Computed values

C24H34N2O12 (P-1) by r2SCAN+rVV10 → atomic volume 9 A^3/atom
YAcO2Se (P4mm) by DFT (r2SCAN) → atomic volume 23 A^3/atom
ScS (P63/mmc, hexagonal) by DFT (r2SCAN) → atomic volume 18 A^3/atom [expt.: ScS (Fm-3m): volume = 17.23 Å³/atom (diffraction)]
LaMn2GeSi (I4mm, tetragonal) by DFT (r2SCAN) → atomic volume 19 A^3/atom
Mo3CoPtN (P213, cubic) by DFT (r2SCAN) → atomic volume 13 A^3/atom
CaIrPN (P4/nmm, tetragonal) by DFT (r2SCAN) → atomic volume 15 A^3/atom
SrPd2Si2 (Fddd, orthorhombic) by DFT (r2SCAN) → atomic volume 20 A^3/atom
CmBr3 (Cmcm) by r2SCAN+rVV10 → atomic volume 29 A^3/atom
Na2AmO3 (C2/c, monoclinic) by DFT (r2SCAN) → atomic volume 14 A^3/atom
Cs2Li2SnBr6 (C2/m, monoclinic) by r2SCAN+rVV10 → atomic volume 36 A^3/atom
MgTi5Co6 (Immm, orthorhombic) by DFT (r2SCAN) → atomic volume 13 A^3/atom
LaAu2 (I41/amd) by DFT (r2SCAN) → atomic volume 25 A^3/atom